Lattice constant a: theory against experiment

Co3Sb4O6F6 (I-43m). Calculations give 8.29 Å with PBE+U. Measurements give 8.176 Å.

ScOsGe (P-62m). Calculations give 6.968 Å with DFT (r2SCAN). Measurements give 6.928 Å.

BaSn5 (P6/mmm). Calculations give 5.332 Å with DFT-PBEsol, 5.344 Å with hybrid DFT (HSE06), 5.439 Å with DFT-PBE, 5.391 Å with SCAN and 5.396 Å with DFT (r2SCAN). Measurements give 5.368 Å (hexagonal, AlB2-derived variant, 300 K, powder x-ray diffraction with Si internal standard) and 5.37 Å (hexagonal, single crystal, 300 K, single-crystal X-ray diffraction).

LiPd2BiO4 (P4/nmm). Calculations give 6.986 Å with DFT-PBE. In the lab it is 6.911 Å (diffraction).

Ca2CoSi2O7 (P-421m). Calculations give 7.898 Å with PBE+U and 7.816 Å with DFT (r2SCAN). Measurements give 7.826 Å (diffraction) and 7.842 Å (diffraction).

Tb3CoGaS7 (P63). Calculations give 9.561 Å with DFT-PBE. Measurements give 9.584 Å (powder XRD) and 9.622 Å (173 K, X-ray diffraction).

Pr5Co19B6 (P6/mmm). Calculations give 5.139 Å with DFT-PBE. Experiment gives 5.126 Å (298 K).

TbNi4Au (F-43m). Calculations give 6.846 Å with DFT-PBEsol. Measurements give 7.094 Å (MgSnCu4 type, X-ray diffraction) and 7.074 Å (MgSnCu4 type, X-ray powder diffraction).

RbAuTe (P63/mmc). Calculations give 4.734 Å with DFT (r2SCAN) and 4.684 Å with DFT-PBEsol. Experiment gives 4.681 Å (diffraction).

IrIn3 (P42/mnm). Calculations give 6.951 Å with DFT (LDA) and 7.039 Å with DFT (r2SCAN). Experiment gives 6.993 Å (single crystal, single-crystal XRD).

L12 TaRh3. Calculations give 3.864 Å with DFT (r2SCAN), 3.892 Å with DFT-PBE, 3.844 Å with hybrid DFT (HSE06), 3.82 Å with DFT (LDA) and 3.85 Å with PBE0. Experiment gives 3.86 Å (L1_2).

VFe2Ga (Fm-3m). Calculations give 5.645 Å with DFT-PBEsol and 5.663 Å with DFT (r2SCAN). Experiment gives 5.782 Å (L2_1), 5.77 Å and 5.776 Å (L2_1).

Ti3P-type Ta3Si. Calculations give 10.17 Å with DFT (r2SCAN). Experiment gives 10.193 Å (PTi3 type).

YRh2 (Fd-3m). Calculations give 7.47 Å with hybrid DFT (HSE06), 7.472 Å with PBE0, 7.442 Å with DFT-PBEsol, 7.502 Å with DFT (r2SCAN) and 7.382 Å with DFT (LDA). In the lab it is 7.459 Å (diffraction), 7.488 Å (diffraction) and 7.498 Å (diffraction).

C14 YOs2 (P63/mmc). Calculations give 5.221 Å with DFT (LDA), 5.316 Å with DFT-PBE, 5.225 Å with PBE0, 5.267 Å with DFT (r2SCAN) and 5.251 Å with DFT-PBEsol. Experiment gives 5.307 Å (MgZn2 type (C14)), 5.307 Å (hexagonal Laves C14, MgZn2-type, 300 K, powder XRD) and 5.303 Å (MgZn2 type).

TlCu4Se3 (P4/mmm). Calculations give 3.91 Å with DFT (r2SCAN) and 3.833 Å with DFT-PBEsol. Measurements give 3.975 Å and 3.976 Å (300 K, powder X-ray diffraction).